Calculated properties

## Hf2 Se8 Ti1 Zr1 (space group P-42m)
GGA-PBE results
remark: doubtful: the gap is so narrow that the bands may be inverted
hole conductivity effective mass (directional harmonic mean): 0.165 m_0

## B1 N1 (space group F-43m), under biaxial strain of -2.4% in the (001) plane
GGA-PBE results
remark: without LO-TO splitting
top zone-centre optical mode: 1081 cm-1
measured: unstrained B1 N1 (zinc blende (cubic), F-43m): highest zone-centre phonon 1056 cm⁻¹ (Raman scattering)

## Cd1 Hg1 S2 (space group P3m1)
optB88-vdW results
formation energy from the elements: -0.58 eV per atom

## I1 P1 W1, sheet, +3% in-plane biaxial strain
GGA-PBE results
mean NN distance: 2.587 Å
thickness between the outermost atoms: 3.368 Å
minimum distance from W to its nearest neighbors: 2.427 Å
largest W–ligand distance in the first coordination shell: 2.427 Å

## La2 O9 Sc2 Y2 (space group P3m1)
r²SCAN results
me*: 1.59 m_0

## CsKSnF6 (space group P3m1)
SevenNet-l3i5 (machine-learned potential) results
C44: 2.23 GPa

## chromite (FeCr2O4), under biaxial strain of +2% in the (001) plane
GGA-PBE results
remark: doubtful
density of states N(E) averaged over approximately EF ± 0.4 eV: 0.428 states/eV per atom
spin polarization P close to the Fermi level: 94.32 %

## ZrTiSi2O8 (space group P1)
MACE-MPA-0 (machine-learned potential) results
volume per atom: 20.6 Å³/atom

## ZnTiO2Cl2 (space group Pmm2), on the lattice of CdTiO2Cl2
PBE+D3(BJ) results
calculated Eg (direct): 2.218 eV

## Cu1 Ga1 O2 (space group P63/mmc), in the unit cell of CuInO2
GGA-PBEsol results
remark: doubtful
density of states N(E) averaged over approximately EF ± 0.2 eV: 0.064 states/eV per atom

## C3 Nb4 Ta2 (space group P-3m1), [1-100] axis strained uniaxially by +1.5%
GGA-PBE results
remark: doubtful
density of states N(E) averaged over approximately EF ± 0.2 eV: 0.348 states/eV per atom

## FeNi2Ge (space group P4/mmm), +1% biaxial strain in the (001) plane
GGA-PBE results
remark: not the ground state
total magnetic moment per atom: 0.61 Bohr magnetons per atom

## Ba2SrSO6 (space group Fm-3m)
r²SCAN results
me*: 0.51 m_0

## Hg1 S2 Zn1 (space group Cm), under biaxial strain of -1.5% in the (010) plane
PBEsol+D3(BJ) results
volume per atom: 21.6 Å³/atom

## Al2 Ga6 Se7 Te1 (space group P3m1), under biaxial strain of -0.5% in the (10-10) plane
PBE+D3(BJ) results
volume per atom: 25.0 Å³/atom

## Ge1 Si1 (space group Pmm2)
GGA-PBEsol results
volume per atom: 21.4 Å³/atom

## Ag (space group R-3m)
MS2 results
volume per atom: 16.9 Å³/atom
measured: Ag (Fm-3m): volume 16.87 Å³/atom (diffraction)

## zircon-type LuAsO4
GGA-PBEsol results
formation energy from the elements: -2.50 eV per atom

## Si (space group C2/m), [100] axis strained uniaxially by +2.4%
GGA-PBEsol results
largest Si–ligand distance in the first coordination shell: 2.429 Å
mean strain normal to the load axis: -0.517 %

## Li2 O4 Si1 Sr1 (space group P3121), at 15 GPa
GGA-PBEsol results
volume per atom: 10.0 Å³/atom

## Ga1 Se1, sheet
vdW-DF-cx results
remark: doubtful
hole conductivity effective mass (directional harmonic mean): 2.759 m_0

## TaWTe4 (space group P-6m2)
SCAN results
remark: doubtful: it includes the strain energy of another functional's geometry
formation energy from the elements: -0.15 eV per atom

## Cd6 S5 Se1 (space group P3m1)
GGA-PBE results
theoretical density: 4.777 g/cm³
mean NN distance: 2.570 Å
a-axis lattice constant: 4.215 Å
cell length c: 20.65 Å
mean distance between the cadmium site and the 4 closest atoms: 2.582 Å

## Co7 Ge2 Si2 (space group P3m1)
AM05 results
remark: doubtful: it includes the strain energy of another functional's geometry
formation energy from the elements: -0.29 eV per atom

## thortveitite-type In2Ge2O7 (space group C2/m), [001] axis strained uniaxially by +0.5%
PBE+D3(BJ) results
elastic strain energy: 0.143 meV per atom
applied uniaxial stress (σ > 0 for tension): 0.620 GPa

## β-K2SO4-type Ba2SiO4, under biaxial strain of +0.75% in the (010) plane
rigid-ion Morse (force field) results
volume per atom: 16.7 Å³/atom
measured: unstrained Ba2SiO4 (Pnma): volume 15.84 Å³/atom (diffraction)

## Co1 Pt1 Si4 (space group R-3m)
PET-OMat-S (machine-learned potential) results
volume per atom: 14.5 Å³/atom

## EuAl7Ge3 (space group R-3c)
PBE+U results
volume per atom: 20.1 Å³/atom

## Cu1 Nb1 (space group Pm-3m)
LDA results
remark: doubtful
density of states N(E) averaged over approximately EF ± 0.2 eV: 0.652 states/eV per atom

## O6 Sr2 Ti1 Zr1 (space group P4/mcc)
RPBE+U results
remark: doubtful
hole conductivity effective mass (directional harmonic mean): 2.212 m_0

## Hf1 N4 Nb3 (space group Pmm2)
PET-OMat-S (machine-learned potential) results
energy per atom referenced to the Imm2 atomic arrangement: 0.603 meV per atom

## In1 S1, sheet
LDA results
calculated Eg: 1.92 eV